Relaxed structures from a DFT study of Ti on Zn's site in ZnS (F-43m)

They can include metastable forms and reference structures, such as a clean host or a free molecule. Learned potentials proposed many of the starting structures, and made any amorphous part.

A periodic cell (S64TiZn63, charge +1, atomic moments summing to 0.8 μB), relaxed in r2SCAN:
128
Lattice="-10.7802 0 10.7802 0 10.7802 10.7802 -10.7802 10.7802 0" pbc="T T T"
Zn -2.74 2.741 0.032
Zn -5.39 5.391 0.013
Zn -8.036 8.043 0.031
Zn -2.745 0.032 2.739
Zn -5.403 2.703 2.702
Zn -0.026 2.729 2.72
Zn -8.084 5.387 2.701
Zn -2.698 5.398 2.703
Zn -10.76 8.052 2.733
Zn -5.378 8.081 2.702
Zn -8.038 10.76 2.737
S -4.043 4.041 4.041
S -6.738 6.738 4.04
S -9.436 9.435 4.041
S -12.122 12.125 4.042
Zn -5.39 0.011 5.39
Zn -8.083 2.703 5.386
Zn -2.698 2.703 5.393
Zn -10.774 5.388 5.391
Zn -5.39 5.393 5.39
Zn -0.006 5.388 5.389
Zn -13.475 8.088 5.399
Zn -8.082 8.079 5.393
Zn -2.698 8.08 5.386
Zn -10.779 10.781 5.405
Zn -5.39 10.769 5.39
Zn -8.087 13.474 5.398
S -6.737 4.041 6.739
S -9.436 6.738 6.737
S -4.042 6.738 6.74
S -12.128 9.432 6.738
S -6.744 9.431 6.736
S -14.818 12.128 6.736
S -9.433 12.127 6.739
S -12.126 14.819 6.739
Zn -8.037 0.032 8.04
Zn -0.023 8.053 8.045
Zn -2.743 10.76 8.043
Zn -10.756 2.727 8.062
Zn -5.378 2.703 8.078
Zn -13.475 5.397 8.088
Zn -8.083 5.397 8.076
Zn -2.697 5.387 8.079
Zn -16.16 8.088 8.087
Zn -10.779 8.091 8.087
Zn -5.403 8.081 8.077
Zn -13.473 10.784 8.087
Zn -8.089 10.779 8.087
Zn -10.782 13.473 8.088
Zn -5.4 13.475 8.087
Zn -8.087 16.163 8.089
S -9.439 4.047 9.437
S -12.129 6.74 9.43
S -6.743 6.736 9.43
S -14.82 9.431 9.432
S -9.433 9.432 9.433
S -4.054 9.433 9.43
S -17.507 12.126 9.434
S -12.128 12.126 9.433
S -6.742 12.127 9.431
S -14.817 14.822 9.43
S -9.433 14.82 9.433
S -12.122 17.518 9.434
Zn -8.042 2.74 10.749
Zn -2.746 8.042 10.748
Zn -10.781 5.416 10.78
Zn -5.39 5.39 10.767
Zn -13.473 8.089 10.782
Zn -8.088 8.089 10.777
Zn -16.152 10.781 10.781
Zn -10.78 10.781 10.78
Zn -5.41 10.781 10.779
Zn -13.472 13.474 10.777
Zn -8.089 13.474 10.782
Zn -10.78 16.156 10.78
Ti -10.78 21.546 10.782
S -12.122 4.047 12.124
S -14.818 6.736 12.13
S -9.431 6.74 12.13
S -17.508 9.433 12.13
S -12.127 9.432 12.127
S -6.741 9.431 12.129
S -20.176 12.132 12.129
S -14.818 12.127 12.129
S -9.433 12.126 12.127
S -4.054 12.127 12.128
S -17.51 14.827 12.132
S -12.127 14.82 12.127
S -6.744 14.822 12.13
S -14.832 17.509 12.133
S -9.439 17.519 12.127
S -12.173 20.2 12.137
Zn -8.086 5.397 13.472
Zn -10.782 8.09 13.473
Zn -5.401 8.088 13.473
Zn -13.472 10.779 13.473
Zn -8.088 10.784 13.473
Zn -16.161 13.475 13.473
Zn -10.778 13.473 13.472
Zn -13.474 16.162 13.471
S -12.124 6.738 14.823
S -14.817 9.431 14.824
S -9.432 9.432 14.822
S -17.509 12.134 14.83
S -12.128 12.128 14.821
S -6.742 12.128 14.825
S -20.208 14.818 14.82
S -14.822 14.822 14.823
S -9.434 14.82 14.821
S -17.519 17.514 14.823
S -12.135 17.515 14.825
S -14.83 20.206 14.829
Zn -8.086 8.088 16.161
Zn -10.782 10.781 16.154
Zn -13.474 13.474 16.162
Zn -16.171 16.171 16.17
S -12.126 9.436 17.519
S -14.832 12.134 17.51
S -9.439 12.125 17.519
S -17.518 14.822 17.518
S -12.132 14.818 17.521
S -20.206 17.515 17.516
S -14.822 17.514 17.518
S -17.51 20.206 17.512
S -12.166 12.131 20.214
S -14.831 14.828 20.208
S -17.509 17.51 20.208
S -20.169 20.2 20.203

A periodic cell (S27TiZn26, charge +1, net moment 1 μB), relaxed in HSE06:
54
Lattice="-8.0852 0 8.0852 0 8.0852 8.0852 -8.0852 8.0852 0" pbc="T T T"
Zn -2.718 2.726 0.036
Zn -5.342 5.354 0.035
Zn -2.734 0.043 2.732
Zn -5.394 2.708 2.7
Zn -0.023 2.725 2.717
Zn -8.067 5.366 2.725
Zn -2.692 5.395 2.703
Zn -5.358 8.066 2.725
S -4.042 4.044 4.043
S -6.745 6.74 4.04
S -9.426 9.433 4.045
Zn -5.352 0.042 5.353
Zn -8.062 2.722 5.371
Zn -2.692 2.708 5.385
Zn -10.771 5.404 5.4
Zn -5.394 5.394 5.381
Zn -0.02 5.367 5.359
Zn -8.085 8.092 5.399
Zn -2.724 8.065 5.364
Zn -5.396 10.776 5.4
S -6.744 4.049 6.736
S -9.429 6.741 6.738
S -4.055 6.739 6.735
S -12.116 9.434 6.737
S -6.74 9.432 6.74
S -9.425 12.127 6.738
Zn -5.365 2.729 8.049
Zn -2.742 5.355 8.048
Zn -8.085 5.41 8.085
Zn -10.769 8.092 8.084
Zn -5.402 8.093 8.085
Zn -8.085 10.777 8.085
Ti -8.079 16.122 8.092
S -9.425 4.048 9.435
S -12.115 6.739 9.436
S -6.739 6.74 9.433
S -14.801 9.432 9.425
S -9.429 9.431 9.432
S -4.054 9.435 9.435
S -12.134 12.121 9.44
S -6.744 12.128 9.433
S -9.487 14.806 9.444
Zn -5.399 5.404 10.77
Zn -8.085 8.092 10.77
Zn -10.773 10.777 10.77
S -9.425 6.741 12.13
S -12.125 9.443 12.129
S -6.743 9.433 12.127
S -14.811 12.122 12.127
S -9.442 12.122 12.132
S -12.127 14.814 12.129
S -9.447 9.425 14.838
S -12.119 12.119 14.817
S -14.769 14.805 14.812

A periodic cell (S27TiZn26, net moment 2 μB), relaxed in HSE06:
54
Lattice="-8.0852 0 8.0852 0 8.0852 8.0852 -8.0852 8.0852 0" pbc="T T T"
Zn -2.71 0.005 2.71
Zn -5.389 2.701 2.694
Zn -8.085 5.376 2.716
S -4.043 4.043 4.044
S -6.735 6.736 4.042
S -9.433 9.432 4.044
Zn -5.375 0.005 5.375
Zn -8.084 2.712 5.378
Zn -2.695 2.701 5.39
Zn -10.778 5.398 5.392
Zn -5.391 5.396 5.391
Zn -8.085 8.091 5.388
Zn -5.393 10.785 5.392
S -6.736 4.041 6.737
S -9.432 6.739 6.739
S -4.041 6.737 6.737
S -12.127 9.432 6.736
S -6.738 9.43 6.739
S -9.432 12.129 6.738
Zn -10.791 2.714 8.089
Zn -5.377 2.714 8.084
Zn -13.454 5.375 8.085
Zn -8.084 5.396 8.084
Zn -2.715 5.377 8.084
Zn -10.783 8.092 8.085
Zn -5.389 8.09 8.086
Zn -8.085 10.788 8.085
Ti -8.082 16.148 8.089
S -9.431 4.045 9.434
S -12.128 6.736 9.435
S -6.739 6.738 9.434
S -9.43 9.431 9.431
S -4.042 9.431 9.434
S -12.129 12.123 9.439
S -6.737 12.129 9.434
S -14.775 9.482 9.48
S -9.488 14.765 9.488
Zn -8.087 2.714 10.792
Zn -10.781 5.395 10.78
Zn -5.391 5.398 10.778
Zn -13.459 8.092 10.796
Zn -8.085 8.092 10.783
Zn -10.778 10.782 10.778
S -9.432 6.735 12.128
S -12.127 9.441 12.131
S -6.734 9.433 12.129
S -14.817 12.124 12.125
S -9.439 12.123 12.131
S -12.126 14.819 12.128
Zn -8.085 5.377 13.456
Zn -10.793 8.091 13.46
S -9.479 9.481 14.779
S -12.123 12.122 14.817
S -14.766 14.765 14.769

A periodic cell (S27TiZn26, charge -3, net moment 3 μB), relaxed in HSE06:
54
Lattice="-8.0852 0 8.0852 0 8.0852 8.0852 -8.0852 8.0852 0" pbc="T T T"
Zn -2.762 2.768 0.01
Zn -5.399 2.76 2.676
Zn -5.385 8.093 2.737
Zn -0.016 2.774 2.766
S -4.038 4.096 4.038
S -6.757 6.745 4.028
S -9.457 9.463 4.048
Zn -2.678 2.759 5.396
Zn -5.411 5.462 5.407
Zn -8.086 8.109 5.37
Zn -2.742 8.099 5.384
Zn -7.618 2.062 5.939
S -6.718 4.215 6.732
S -9.435 6.757 6.725
S -12.016 9.397 6.654
S -6.729 9.459 6.728
S -9.427 12.187 6.742
S -4.031 6.747 6.753
Zn -5.93 2.081 7.636
Ti -7.949 0.251 7.966
Zn -13.494 5.448 8.053
Zn -8.065 5.431 8.063
Zn -10.757 8.122 8.077
Zn -5.375 8.109 8.083
Zn -8.082 10.829 8.077
Zn -10.802 13.497 8.197
S -12.181 12.049 9.33
S -9.44 4.081 9.438
S -12.125 6.774 9.426
S -6.729 6.76 9.435
S -9.426 9.472 9.425
S -6.744 12.185 9.424
S -9.373 14.88 9.371
S -4.05 9.464 9.454
S -14.79 9.513 9.713
Zn -13.398 13.428 10.687
Zn -10.733 16.14 10.728
Zn -10.771 5.443 10.77
Zn -8.083 8.122 10.757
Zn -10.776 10.945 10.774
Zn -8.201 13.494 10.797
S -6.653 9.394 12.014
S -9.429 6.774 12.128
S -12.099 9.473 12.097
S -14.8 12.191 12.134
S -12.068 14.78 12.069
S -9.33 12.044 12.18
Zn -13.443 10.809 13.44
Zn -10.689 13.423 13.392
Zn -13.427 16.138 13.427
Zn -8.054 5.45 13.494
S -9.703 9.5 14.796
S -12.133 12.187 14.798
S -14.752 14.802 14.753

A periodic cell (S27TiZn26, charge -1, net moment 3 μB), relaxed in HSE06:
54
Lattice="-8.0852 0 8.0852 0 8.0852 8.0852 -8.0852 8.0852 0" pbc="T T T"
Zn -2.723 2.724 0.028
Zn -8.089 5.408 2.682
S -4.037 4.031 4.049
S -6.728 6.729 4.048
S -9.428 9.429 4.042
Zn -8.054 2.72 5.364
Zn -5.389 5.39 5.399
Zn -2.708 8.034 5.375
Zn -8.08 8.087 5.383
Zn -10.771 10.775 5.4
S -6.718 4.034 6.75
S -9.427 6.735 6.745
S -12.13 9.43 6.742
S -6.731 9.427 6.743
S -9.428 12.125 6.742
S -4.041 6.712 6.755
Zn -8.083 5.381 8.086
Zn -10.789 8.088 8.09
Zn -5.379 8.086 8.089
Zn -13.48 10.763 8.128
Zn -8.08 10.792 8.089
Zn -10.751 13.487 8.125
S -12.124 6.729 9.441
S -6.735 6.731 9.435
S -9.427 9.427 9.438
S -12.119 12.119 9.443
S -6.727 12.119 9.444
S -9.421 4.034 9.45
S -14.799 9.429 9.459
S -4.032 9.414 9.451
S -9.422 14.803 9.451
Zn -10.773 5.389 10.78
Zn -13.483 8.097 10.773
Zn -8.081 8.087 10.79
Zn -16.13 10.765 10.777
Zn -10.777 10.782 10.802
Zn -5.385 10.767 10.783
Zn -13.467 13.472 10.788
Zn -10.75 16.131 10.775
S -9.415 6.711 12.126
S -12.128 9.42 12.128
S -6.717 9.415 12.136
S -14.812 12.12 12.135
S -9.423 12.139 12.121
S -12.121 14.819 12.134
Zn -13.454 10.782 13.477
Zn -16.132 13.486 13.502
Zn -10.777 13.467 13.478
Zn -13.482 16.131 13.505
S -9.615 9.604 14.641
S -12.136 12.141 14.833
S -14.808 14.804 14.831
Ti -8.253 8.252 16.002
Zn -13.493 13.495 16.166

A periodic cell (S27TiZn26, charge -2, net moment 2 μB), relaxed in HSE06:
54
Lattice="-8.0852 0 8.0852 0 8.0852 8.0852 -8.0852 8.0852 0" pbc="T T T"
Zn -2.719 2.716 0.034
Zn -8.089 5.409 2.682
S -4.038 4.032 4.046
S -6.725 6.725 4.044
S -9.426 9.425 4.049
Zn -8.046 2.713 5.368
Zn -5.391 5.385 5.402
Zn -2.715 8.022 5.369
Zn -8.073 8.083 5.387
Zn -10.774 10.776 5.398
S -9.432 6.734 6.739
S -12.123 9.424 6.744
S -6.728 9.435 6.739
S -9.427 12.124 6.742
S -6.722 4.031 6.756
S -4.043 6.707 6.758
Zn -8.084 5.387 8.086
Zn -10.784 8.084 8.097
Zn -5.384 8.083 8.087
Zn -13.481 10.757 8.123
Zn -8.078 10.793 8.092
Zn -10.749 13.488 8.123
S -9.416 4.031 9.447
S -12.127 6.726 9.445
S -6.728 6.725 9.441
S -9.431 9.435 9.442
S -4.036 9.409 9.45
S -12.121 12.121 9.436
S -6.725 12.123 9.446
S -9.417 14.807 9.446
S -14.792 9.43 9.465
Zn -10.77 5.385 10.778
Zn -13.478 8.097 10.779
Zn -8.083 8.083 10.784
Zn -16.134 10.758 10.776
Zn -10.778 10.789 10.804
Zn -5.385 10.764 10.784
Zn -13.463 13.471 10.793
Zn -10.746 16.136 10.771
S -9.413 6.708 12.125
S -12.126 9.424 12.128
S -6.719 9.409 12.131
S -14.819 12.12 12.134
S -9.416 12.139 12.125
S -12.12 14.831 12.136
Zn -13.451 10.789 13.477
Zn -16.132 13.488 13.504
Zn -10.779 13.465 13.476
Zn -13.488 16.136 13.509
S -9.633 9.611 14.621
S -12.132 12.141 14.84
S -14.813 14.808 14.837
Ti -8.264 8.284 15.992
Zn -13.493 13.495 16.166

A periodic cell (S27TiZn26, charge +2), relaxed in DD-RSH-CAM with forces of up to 0.21 eV/Å left:
54
Lattice="-8.0852 0 8.0852 0 8.0852 8.0852 -8.0852 8.0852 0" pbc="T T T"
Zn -2.746 2.751 0.069
Zn -5.333 5.342 0.059
Zn -2.749 0.07 2.749
Zn -5.388 2.706 2.699
Zn -0.066 2.752 2.744
Zn -2.701 5.393 2.702
Zn -5.341 8.035 2.743
Zn -8.026 5.338 2.754
S -4.042 4.042 4.043
S -6.742 6.745 4.052
S -9.424 9.427 4.056
Zn -5.333 0.072 5.333
Zn -8.022 2.746 5.345
Zn -0.059 5.342 5.334
Zn -2.744 8.032 5.342
Zn -2.697 2.706 5.387
Zn -10.766 5.407 5.404
Zn -5.385 5.392 5.383
Zn -8.084 8.089 5.414
Zn -5.405 10.771 5.404
S -6.744 4.057 6.743
S -9.431 6.74 6.739
S -4.053 6.745 6.743
S -12.113 9.428 6.744
S -6.739 9.432 6.739
S -9.424 12.119 6.745
Zn -5.34 2.752 8.017
Zn -2.751 5.342 8.025
Zn -8.085 5.421 8.084
Zn -10.756 8.09 8.086
Zn -5.415 8.09 8.084
Zn -8.085 10.762 8.085
Ti -8.079 16.128 8.091
S -9.426 4.058 9.428
S -12.116 6.745 9.429
S -6.738 6.739 9.433
S -14.869 9.397 9.382
S -9.43 9.432 9.431
S -4.056 9.427 9.427
S -12.129 12.122 9.446
S -6.744 12.119 9.426
S -9.419 14.845 9.416
Zn -5.404 5.408 10.765
Zn -8.086 8.091 10.755
Zn -10.766 10.77 10.766
S -9.427 6.746 12.118
S -12.127 9.448 12.13
S -6.745 9.428 12.116
S -14.808 12.123 12.125
S -9.446 12.12 12.133
S -12.126 14.808 12.128
S -12.123 12.122 14.81
S -14.836 14.847 14.838
S -9.379 9.386 14.882

A periodic cell (S27TiZn26, charge +1, net moment 1 μB), relaxed in DD-RSH-CAM:
54
Lattice="-8.0852 0 8.0852 0 8.0852 8.0852 -8.0852 8.0852 0" pbc="T T T"
Zn -2.718 2.726 0.036
Zn -5.341 5.353 0.036
Zn -2.735 0.042 2.732
Zn -5.396 2.707 2.701
Zn -0.02 2.722 2.714
Zn -8.07 5.367 2.724
Zn -2.691 5.395 2.705
Zn -5.358 8.067 2.723
S -4.042 4.045 4.043
S -6.746 6.743 4.038
S -9.424 9.433 4.044
Zn -5.352 0.041 5.354
Zn -8.065 2.72 5.373
Zn -2.69 2.707 5.384
Zn -10.771 5.402 5.4
Zn -5.395 5.394 5.379
Zn -0.016 5.367 5.361
Zn -8.085 8.091 5.4
Zn -2.723 8.066 5.365
Zn -5.396 10.776 5.4
S -6.745 4.05 6.736
S -9.43 6.741 6.738
S -4.056 6.74 6.734
S -12.114 9.435 6.736
S -6.74 9.433 6.74
S -9.424 12.128 6.738
Zn -5.364 2.729 8.048
Zn -2.743 5.354 8.047
Zn -8.085 5.409 8.085
Zn -10.769 8.092 8.084
Zn -5.402 8.092 8.085
Zn -8.085 10.776 8.085
Ti -8.079 16.123 8.092
S -9.424 4.05 9.435
S -12.114 6.74 9.437
S -6.738 6.741 9.433
S -14.802 9.431 9.42
S -9.429 9.432 9.431
S -4.056 9.436 9.435
S -12.134 12.121 9.441
S -6.745 12.129 9.433
S -9.486 14.808 9.44
Zn -5.399 5.402 10.771
Zn -8.085 8.091 10.769
Zn -10.773 10.776 10.77
S -9.423 6.743 12.132
S -12.125 9.444 12.129
S -6.745 9.433 12.127
S -14.81 12.122 12.126
S -9.443 12.122 12.132
S -12.127 14.812 12.129
S -9.446 9.424 14.843
S -12.119 12.119 14.816
S -14.771 14.807 14.816

A periodic cell (S27TiZn26, net moment 2 μB), relaxed in DD-RSH-CAM:
54
Lattice="-8.0852 0 8.0852 0 8.0852 8.0852 -8.0852 8.0852 0" pbc="T T T"
Zn -2.711 0.006 2.711
Zn -5.39 2.7 2.694
Zn -8.085 5.375 2.716
S -4.043 4.043 4.044
S -6.735 6.737 4.042
S -9.433 9.433 4.044
Zn -5.374 0.005 5.374
Zn -8.084 2.712 5.379
Zn -2.695 2.7 5.39
Zn -10.778 5.396 5.392
Zn -5.391 5.396 5.391
Zn -8.085 8.09 5.388
Zn -5.393 10.783 5.392
S -6.736 4.043 6.737
S -9.432 6.74 6.739
S -4.041 6.738 6.737
S -12.127 9.433 6.736
S -6.738 9.431 6.74
S -9.432 12.129 6.738
Zn -10.791 2.713 8.089
Zn -5.377 2.713 8.083
Zn -13.454 5.375 8.086
Zn -8.084 5.396 8.084
Zn -2.716 5.376 8.084
Zn -10.782 8.091 8.085
Zn -5.389 8.089 8.086
Zn -8.085 10.787 8.085
Ti -8.082 16.148 8.089
S -9.431 4.045 9.434
S -12.128 6.737 9.434
S -6.739 6.739 9.434
S -9.43 9.431 9.431
S -4.042 9.432 9.434
S -12.129 12.124 9.44
S -6.737 12.13 9.434
S -14.773 9.484 9.481
S -9.49 14.764 9.49
Zn -8.088 2.713 10.792
Zn -10.781 5.395 10.78
Zn -5.391 5.397 10.778
Zn -13.459 8.092 10.796
Zn -8.085 8.091 10.783
Zn -10.778 10.782 10.778
S -9.433 6.736 12.128
S -12.127 9.441 12.13
S -6.734 9.434 12.128
S -14.817 12.124 12.125
S -9.439 12.123 12.132
S -12.126 14.818 12.128
Zn -8.086 5.376 13.455
Zn -10.793 8.091 13.461
S -9.48 9.482 14.778
S -12.123 12.123 14.817
S -14.764 14.764 14.767

A periodic cell (S27TiZn26, charge -1, net moment 3 μB), relaxed in DD-RSH-CAM:
54
Lattice="-8.0852 0 8.0852 0 8.0852 8.0852 -8.0852 8.0852 0" pbc="T T T"
Zn -2.72 2.723 0.027
Zn -5.406 5.405 0.002
Zn -8.083 5.404 2.684
S -4.037 4.033 4.049
S -6.728 6.731 4.046
S -9.428 9.431 4.043
Zn -8.053 2.715 5.371
Zn -10.774 5.38 5.395
Zn -5.391 5.39 5.399
Zn -2.704 8.029 5.379
Zn -8.079 8.086 5.386
Zn -10.771 10.775 5.4
S -6.719 4.037 6.748
S -9.427 6.737 6.745
S -12.129 9.432 6.742
S -6.731 9.428 6.742
S -9.429 12.126 6.742
S -4.046 6.713 6.754
Zn -8.084 5.381 8.085
Zn -10.787 8.088 8.091
Zn -5.383 8.085 8.088
Zn -13.482 10.767 8.118
Zn -8.081 10.789 8.088
Zn -10.755 13.487 8.116
S -9.423 4.036 9.449
S -12.126 6.731 9.442
S -6.736 6.732 9.434
S -9.428 9.429 9.438
S -4.036 9.417 9.449
S -12.119 12.121 9.441
S -6.73 12.121 9.443
S -14.796 9.437 9.463
S -9.431 14.8 9.459
Zn -10.774 5.389 10.778
Zn -13.482 8.092 10.776
Zn -8.081 8.086 10.786
Zn -16.138 10.77 10.777
Zn -10.776 10.783 10.802
Zn -5.385 10.769 10.782
Zn -13.468 13.472 10.786
Zn -10.758 16.142 10.779
S -9.417 6.713 12.121
S -12.126 9.42 12.129
S -6.719 9.418 12.13
S -14.814 12.122 12.135
S -9.42 12.138 12.124
S -12.121 14.819 12.134
Zn -13.454 10.782 13.478
Zn -16.142 13.485 13.497
Zn -13.48 16.144 13.497
S -9.602 9.589 14.657
S -12.135 12.142 14.833
S -14.797 14.797 14.818
Ti -8.232 8.232 16.015

A periodic cell (S27TiZn26, charge -2), relaxed in DD-RSH-CAM with forces of up to 0.11 eV/Å left:
54
Lattice="-8.0852 0 8.0852 0 8.0852 8.0852 -8.0852 8.0852 0" pbc="T T T"
Zn -2.77 2.777 0.024
Zn -2.66 0.019 2.653
Zn -5.407 2.77 2.687
Zn -0.027 2.782 2.775
Zn -5.349 8.092 2.772
S -4.037 4.098 4.037
S -6.753 6.749 4.033
S -9.456 9.472 4.063
Zn -2.689 2.766 5.404
Zn -5.409 5.445 5.401
Zn -8.087 8.107 5.38
Zn -2.768 8.094 5.357
Zn -7.622 2.081 5.938
S -6.734 4.205 6.726
S -9.44 6.759 6.725
S -4.046 6.752 6.746
S -12.037 9.403 6.66
S -6.731 9.465 6.723
S -9.414 12.188 6.735
Zn -5.903 2.154 7.678
Ti -7.968 0.223 7.985
Zn -13.474 5.435 8.054
Zn -8.072 5.436 8.066
Zn -10.759 8.124 8.074
Zn -5.39 8.111 8.083
Zn -8.081 10.821 8.078
Zn -10.819 13.473 8.153
S -12.19 12.025 9.301
S -9.435 4.08 9.436
S -12.125 6.775 9.428
S -6.732 6.759 9.436
S -9.425 9.466 9.422
S -6.74 12.19 9.414
S -9.393 14.875 9.381
S -4.068 9.473 9.452
S -14.817 9.471 9.713
Zn -13.399 13.423 10.664
Zn -10.772 5.438 10.772
Zn -8.081 8.123 10.756
Zn -10.759 10.942 10.754
Zn -8.171 13.472 10.809
S -6.656 9.396 12.028
S -12.044 14.761 12.043
S -9.429 6.775 12.128
S -12.098 9.5 12.103
S -14.796 12.2 12.132
S -9.304 12.019 12.182
Zn -10.662 13.417 13.388
Zn -13.388 16.14 13.39
Zn -8.056 5.442 13.48
Zn -13.456 10.818 13.456
S -9.701 9.46 14.829
S -12.125 12.196 14.793
S -14.746 14.829 14.753

A periodic cell (S27TiZn26, charge -4), relaxed in DD-RSH-CAM:
54
Lattice="-8.0852 0 8.0852 0 8.0852 8.0852 -8.0852 8.0852 0" pbc="T T T"
Zn -2.072 2.066 0.611
S -4.079 4.095 4.008
S -6.774 6.789 3.971
S -9.476 9.461 4.042
Zn -5.45 5.472 5.332
Zn -2.725 2.74 5.364
Zn -8.104 8.114 5.361
Zn -7.46 2.058 6.015
Zn -2.052 7.468 6.031
S -6.721 4.177 6.732
S -9.484 6.771 6.685
S -12.13 9.459 6.699
S -6.763 9.484 6.69
S -9.462 12.147 6.71
S -4.161 6.714 6.764
Zn -8.131 5.447 8.039
Zn -5.484 2.67 8.065
Zn -2.695 5.454 8.105
Zn -10.806 8.113 8.068
Zn -5.442 8.133 8.051
Zn -8.108 10.812 8.064
S -9.44 4.18 9.449
S -12.198 6.787 9.395
S -6.767 6.761 9.404
S -14.853 9.398 9.401
S -9.479 9.483 9.41
S -12.143 12.108 9.425
S -6.783 12.199 9.39
S -9.42 14.858 9.405
S -4.173 9.425 9.47
Zn -8.114 2.665 10.68
Zn -10.84 5.472 10.722
Zn -8.121 8.13 10.731
Zn -2.698 8.08 10.72
Zn -5.45 10.862 10.721
Zn -5.408 5.389 10.761
Zn -13.462 8.237 10.792
Zn -8.212 13.486 10.784
Zn -10.812 10.824 10.909
S -9.403 6.707 12.011
S -6.697 9.422 11.995
S -14.828 12.101 12.105
S -12.132 14.803 12.128
S -12.075 9.373 12.18
S -9.357 12.095 12.167
Zn -13.347 10.822 13.444
Zn -8.061 5.441 13.47
Zn -5.455 8.078 13.48
Zn -10.806 13.349 13.45
S -9.783 9.794 14.459
S -14.856 14.849 14.835
S -12.086 12.092 14.901
Ti -8.469 8.479 15.787
Zn -13.472 13.482 16.045

A periodic cell (S27TiZn26, charge -3, net moment 3 μB), relaxed in DD-RSH-CAM:
54
Lattice="-8.0852 0 8.0852 0 8.0852 8.0852 -8.0852 8.0852 0" pbc="T T T"
Zn -5.397 2.767 2.671
Zn -5.39 8.087 2.725
Zn -0.018 2.783 2.765
S -4.034 4.099 4.035
S -6.758 6.747 4.026
S -9.456 9.465 4.046
Zn -2.672 2.766 5.395
Zn -5.402 5.467 5.398
Zn -8.085 8.11 5.371
Zn -2.733 8.098 5.386
Zn -7.625 2.101 5.923
S -6.718 4.227 6.73
S -9.433 6.76 6.724
S -12.004 9.403 6.655
S -6.729 9.457 6.728
S -9.424 12.192 6.745
S -4.028 6.749 6.753
Zn -5.907 2.12 7.644
Ti -7.955 0.201 7.989
Zn -10.845 2.776 8.093
Zn -8.072 5.432 8.07
Zn -13.496 5.46 8.064
Zn -10.751 8.12 8.079
Zn -5.374 8.11 8.082
Zn -8.08 10.823 8.075
Zn -10.817 13.48 8.189
S -12.204 12.019 9.316
S -9.443 4.082 9.439
S -12.12 6.777 9.424
S -6.729 6.763 9.433
S -9.424 9.473 9.423
S -6.746 12.189 9.42
S -9.391 14.852 9.391
S -4.048 9.469 9.452
S -14.803 9.515 9.703
Zn -13.406 13.418 10.681
Zn -10.739 16.148 10.735
Zn -10.769 5.448 10.767
Zn -8.086 8.119 10.753
Zn -10.774 10.937 10.772
Zn -8.192 13.476 10.813
S -6.656 9.402 12.002
S -9.431 6.778 12.124
S -12.101 9.473 12.094
S -14.803 12.196 12.14
S -12.07 14.768 12.069
S -9.316 12.013 12.203
Zn -13.445 10.806 13.441
Zn -10.683 13.413 13.4
Zn -13.427 16.161 13.426
Zn -8.067 5.458 13.492
S -14.742 14.798 14.737
S -9.686 9.493 14.815
S -12.141 12.193 14.802

A periodic cell (S27TiZn26, charge -2, net moment 2 μB), relaxed in DD-RSH-CAM:
54
Lattice="-8.0852 0 8.0852 0 8.0852 8.0852 -8.0852 8.0852 0" pbc="T T T"
Zn -2.715 2.713 0.034
Zn -5.406 5.406 0
Zn -8.085 5.405 2.684
S -4.038 4.033 4.047
S -6.726 6.727 4.043
S -9.426 9.427 4.048
Zn -8.045 2.707 5.375
Zn -5.392 5.386 5.401
Zn -2.714 8.017 5.37
Zn -8.074 8.083 5.388
Zn -10.773 10.774 5.399
S -9.433 6.737 6.739
S -12.124 9.426 6.744
S -6.728 9.436 6.739
S -9.428 12.127 6.742
S -6.722 4.035 6.754
S -4.047 6.708 6.758
Zn -8.085 5.388 8.085
Zn -10.784 8.084 8.096
Zn -5.387 8.082 8.087
Zn -13.484 10.759 8.116
Zn -8.08 10.791 8.09
Zn -10.752 13.488 8.118
S -9.417 4.033 9.447
S -12.129 6.728 9.444
S -6.73 6.726 9.44
S -9.432 9.436 9.441
S -4.039 9.411 9.449
S -12.122 12.121 9.434
S -6.728 12.125 9.444
S -14.79 9.433 9.468
S -9.421 14.805 9.452
Zn -10.771 5.386 10.776
Zn -13.476 8.092 10.781
Zn -8.083 8.082 10.781
Zn -16.14 10.761 10.775
Zn -10.776 10.791 10.805
Zn -5.385 10.766 10.782
Zn -13.463 13.471 10.791
Zn -10.751 16.145 10.772
S -9.413 6.709 12.12
S -12.125 9.425 12.129
S -6.719 9.411 12.126
S -14.82 12.121 12.133
S -9.414 12.137 12.13
S -12.12 14.831 12.136
Zn -13.451 10.79 13.478
Zn -16.139 13.487 13.5
Zn -10.777 13.463 13.478
Zn -13.487 16.146 13.504
S -9.624 9.595 14.633
S -12.13 12.141 14.841
S -14.806 14.803 14.83
Ti -8.249 8.271 16.001

A periodic cell (S27TiZn26, charge +2), relaxed in HSE06:
54
Lattice="-8.0852 0 8.0852 0 8.0852 8.0852 -8.0852 8.0852 0" pbc="T T T"
Zn -2.748 2.754 0.072
Zn -5.331 5.34 0.061
Zn -5.388 2.707 2.698
Zn -0.069 2.755 2.747
Zn -2.701 5.393 2.701
Zn -5.338 8.032 2.746
Zn -2.752 0.074 2.752
Zn -8.025 5.337 2.755
S -4.042 4.042 4.043
S -6.742 6.744 4.053
S -9.425 9.427 4.056
Zn -5.33 0.075 5.33
Zn -8.018 2.75 5.341
Zn -0.061 5.34 5.331
Zn -2.747 8.029 5.34
Zn -2.697 2.707 5.386
Zn -10.765 5.408 5.405
Zn -5.385 5.393 5.383
Zn -8.084 8.09 5.414
Zn -5.404 10.771 5.405
S -6.743 4.056 6.743
S -9.431 6.739 6.739
S -4.054 6.744 6.743
S -12.113 9.428 6.744
S -6.739 9.431 6.74
S -9.425 12.118 6.744
Zn -5.337 2.755 8.014
Zn -2.754 5.34 8.022
Zn -8.085 5.422 8.085
Zn -10.756 8.091 8.085
Zn -5.416 8.091 8.084
Zn -8.085 10.763 8.085
Ti -8.079 16.129 8.092
S -9.426 4.057 9.428
S -12.116 6.744 9.429
S -6.738 6.739 9.433
S -14.867 9.399 9.385
S -9.43 9.432 9.431
S -4.056 9.427 9.428
S -12.129 12.122 9.446
S -6.743 12.119 9.427
S -9.423 14.844 9.419
Zn -5.404 5.409 10.765
Zn -8.086 8.091 10.755
Zn -10.766 10.77 10.766
S -9.427 6.745 12.118
S -12.126 9.446 12.13
S -6.744 9.428 12.115
S -14.808 12.122 12.126
S -9.446 12.12 12.133
S -12.126 14.807 12.128
S -12.123 12.121 14.811
S -14.833 14.845 14.836
S -9.38 9.388 14.88
